Calculated properties

SrMgAl₄ (space group P6/mmm) was studied in GGA-PBEsol, where its ρ(300 K) equals 17 uOhm cm.

Within r2SCAN+D4, In₂Bi₂Se₅ (space group P-3m1) is found to have a mean atomic volume of 27 Å3/atom.

orthorhombic zinc silicon nitride (space group Pna2₁) (+5.4% shear strain between [001] and [100]) was studied in HSE06, where its calculated energy band gap equals 4.8 eV.

Within rVV10, ZrPtS₃Te (space group P3m1) (on the lattice of ZrHfS3Te) (remark: without LO-TO splitting) is found to have a maximum zone-center phonon frequency (no LO-TO splitting) of 303 cm-1.

Hf3Nb5Ru4 (space group I4/mmm) (+1% uniaxial strain along [001]) was studied in r²SCAN (remark: without LO-TO splitting), where its maximum zone-center phonon frequency (no LO-TO splitting) equals 234 cm-1.

In experiments on TiS3 (P21/m), the band gap is 1.3 eV. titanium trisulfide (space group Cmcm) was studied in LDA (remark: doubtful: the gap is so narrow that the bands may be crossed or inverted), where its calculated lowest direct bandgap equals 0.052 eV.

InGa₅Sb₆ (space group R3) was studied in PBEsol+D3, where its ΔEf equals -0.1 eV per atom.

Experiment gives BP (F-43m) a volume of 11.68 Å³/atom (diffraction). zinc-blende boron phosphide (space group F-43m) was studied in BLYP, where its mean atomic volume equals 12 Å3/atom.

SrCaYAgSe₄ (space group P2/m) was studied in GGA-PBEsol, where its bulk modulus B0 equals 58 GPa.

Mg₃GeO (space group Imma) was studied in r²SCAN, where its near-Fermi-level density of states (DOS, window half-width ≈ 0.4 eV) equals 0.041 states/eV per atom and its ω_max(Γ) of the simulation cell equals 470.1 cm-1.

Within GGA-PBEsol, TiNbC₂ (space group R3m) is found to have a mean atomic volume of 11 Å3/atom.

Within HSE06, yttrium indium oxide (space group Pnma) (at 1.5 GPa) is found to have a calculated lowest direct bandgap of 4.371 eV.

Within rVV10, HfSnPt₂Se₈ (space group P2/m) (+1.2% uniaxial strain along [100]) is found to have a mean atomic volume of 24 Å3/atom.

Within SCAN+rVV10, chromium tetraphosphide (space group Immm) is found to have a net spin moment of 0.4 Bohr magnetons per atom.

Ba₅In (space group P4/mmm) (+1.2% biaxial strain in the (100) plane) was studied in HSE12, where its lowest zone-center optical phonon frequency (negative if imaginary) equals 20.41 cm-1.

Ac₄N₂Te₃ (space group C2/m) was studied in GGA-PBEsol, where its bulk modulus B0 equals 43 GPa.

Within HSE06, ScHfZn₄ (space group P4/mmm) is found to have a near-Fermi-level density of states (DOS, window half-width ≈ 0.2 eV) of 0.423 states/eV per atom.

Within vdW-DF, CaMg₂Se₃ (space group Immm) is found to have a mean atomic volume of 24 Å3/atom.

In₃AlN₂As₂ (space group Cm) was studied in PET-OMat-S (machine-learned potential), where its lowest zone-center optical phonon frequency (negative if imaginary) equals 39.77 cm-1.

Within PET-OMat-S (machine-learned potential), TiTa₃Si₂ (space group Fmm2) is found to have a mean atomic volume of 16 Å3/atom.

Within OFR2, BiInSb₂Te₆ (space group R3m) (remark: doubtful: the gap is so narrow that the bands may be crossed or inverted) is found to have a calculated lowest direct bandgap of 0.446 eV.

AgCuHgGeSe4 (space group I-4) (+1% biaxial strain in the (100) plane, other dimensions held) was studied in HSE06, where its calculated lowest direct bandgap equals 0.374 eV.

Within GLLB-SC, K2PdS2 (space group Immm) is found to have a calculated lowest direct bandgap of 2.653 eV.

Within GGA-PBEsol, Be2Hg2ZnS5 (space group I-4m2) (-2.4% uniaxial strain along [110]) is found to have an E_strain of 1.927 meV atom⁻¹ and a σ_uniaxial (tensile > 0) of -1.310 GPa.

Within MGGAC, ordered Mg₀.₂₅Hg₀.₇₅S (space group P-43m) is found to have an electron effective mass of 0.16 m_e.

InGeCrF6 (space group P3) (+1.5% uniaxial strain along [11-20]) was studied in TPSSh, where its calculated energy band gap equals 2.9 eV.

MgCd₄S₂Se₃ (space group Imm2) was studied in r²SCAN, where its static relative permittivity equals 9.

Within GGA-PBEsol, Mg₂Zn₃CdSe₄Te₂ (space group P1) is found to have an orientationally averaged electronic relative permittivity εr,∞ of 6.904 and a long-wavelength refractive index n∞ averaged over polarisation directions of 2.627.

BiSb₃ (space group R-3m) was studied in SOGGA, where its mean atomic volume equals 31 Å3/atom.

Within BEEF-vdW, Ca₃In₂Ga (space group Cmmm) is found to have a mean atomic volume of 28 Å3/atom.

Within r²SCAN, CaAlNi₄ (space group F-43m) (remark: without LO-TO splitting) is found to have a maximum zone-center phonon frequency (no LO-TO splitting) of 327 cm-1.

As measured, Bi2Te2Se (R-3m) has a highest zone-centre phonon of 155 cm⁻¹ (at 10 K, by Raman scattering, on a single crystal). tetradymite-type Bi2Te2Se (space group R-3m) (+1.8% shear strain between [11-20] and [1-100]) was studied in rVV10 (remark: without LO-TO splitting), where its maximum zone-center phonon frequency (no LO-TO splitting) equals 142 cm-1.